| compound | symmetry | case | method | remark | result | experiment |
|---|---|---|---|---|---|---|
| tetragonal niobium monohydride | I4/mmm | - | DFT-r2SCAN | doubtful | lowest optical phonon at the zone centre (negative if imaginary) -249.6 cm⁻¹ | - |
| hexagonal WSi2 | P6222 | - | DFT-r2SCAN | - | elastic constant C44 155.8 GPa; Poisson's ratio (Hill average) 0.217; longitudinal speed of sound in a polycrystal 6.789 km/s; transverse speed of sound in a polycrystal 4.082 km/s; elastic Debye temperature 566.8 K | WSi2 (I4/mmm): Poisson's ratio = 0.14, Debye temperature = 715 K |
| WTe2 | Pmn21 | - | r2SCAN+D3(BJ) | - | longest distance from Te to its first shell of neighbours 2.825 Å | - |
| orthorhombic Ti3 Zn1 | Pmm2 | - | revTPSS | doubtful: it includes the strain energy of another functional's geometry | energy of formation 0.0 eV/atom | - |
| Sn2S3Se | Cm | +2.4% biaxial strain in the (100) plane | HSE06@PBE | - | calculated band gap 1.3 eV | - |
| orthorhombic Br1 P1 V2 | Amm2 | - | DFT-r2SCAN | doubtful: it includes the strain energy of another functional's geometry | energy of formation -0.7 eV/atom | - |
| Cu | Fm-3m | - | DFT-PBE | - | elastic constant C44 78.19 GPa | C44 = 74.64 GPa (fcc, 300 K, electromagnetic acoustic resonance) |
| tetragonal N1 P1 Y2 | P4/mmm | - | DFT-PBE | - | calculated band gap 0.0 eV | - |
| Ce2SbO2 | I4/mmm | - | SevenNet-0 (machine-learned potential) | - | volume 20 Å³/atom | volume = 22.05 Å³/atom (diffraction) |
| orthorhombic Fe2 Ni3 Pd2 Pt1 | Pmm2 | - | DFT (LDA) | - | density of states within about 0.2 eV of the Fermi level 0.859 states/eV per atom; spin polarisation near the Fermi level -59.26 %; largest spin moment on one atom 3.070 μB | - |
| cubic Na3 Se4 Y1 Zn1 | P-43m | - | HSE06@PBE | - | calculated smallest direct gap 2.512 eV | - |
| monoclinic C1 N4 Ti5 | C2/m | - | DFT-r2SCAN | - | volume 10 Å³/atom | - |
| cubic Cu1 Pt7 | Fm-3m | - | DFT-PBEsol | - | density of states within about 0.2 eV of the Fermi level 1.173 states/eV per atom | - |
| orthorhombic O8 Si3 Sn1 | Cmmm | - | DFT-PBEsol | - | static permittivity 14 | - |
| trigonal Ba1 Bi2 Pb2 | P-3m1 | - | DFT-PBE | - | volume 42 Å³/atom | - |
| wurtzite tin carbide | - | - | PET-OMat-S (machine-learned potential) | - | elastic constant C44 79.31 GPa | - |
| tetragonal Ge1 O8 Si2 Sn1 | I-4m2 | - | DFT-PBEsol | - | lowest optical phonon at the zone centre (negative if imaginary) -64.92 cm⁻¹; mean electronic relative permittivity 4.169; long-wavelength refractive index (mean over directions) 2.042 | - |
| wurtzite zinc(II) oxide | - | (11-20)-plane biaxial strain: -1.5% | DFT-PBE | - | calculated band gap 0.7 eV | unstrained ZnO (wurtzite, P63mc): band gap = 3.2 eV |
| tetragonal Ga1 In2 Sb3 | I-4m2 | - | PET-OMat-S+D3(BJ) (machine-learned potential) | - | bulk modulus 44 GPa | - |
| orthorhombic Mo1 O6 W1 | Imma | (100)-plane biaxial strain: -0.5% | DFT-PBEsol | - | volume 14 Å³/atom | - |
| titania(B) | C2/m | (001)-plane biaxial strain: -1.5% | SevenNet-l3i5 (machine-learned potential) | - | volume 12 Å³/atom | unstrained TiO2 (P42/mnm): volume = 10.40 Å³/atom (diffraction) |
| rhombohedral Co1 Cu1 S2 | R-3m | - | DFT-PBEsol | - | volume 16 Å³/atom | - |
| rhombohedral Ag1 Te2 V1 | R-3m | same cell size and shape as AgSbTe2 | LDA (VWN) | - | net moment 0.5 μB/atom | - |
| monoclinic sodium azide | C2/m | - | PET-OMat-S (machine-learned potential) | - | volume 15 Å³/atom | - |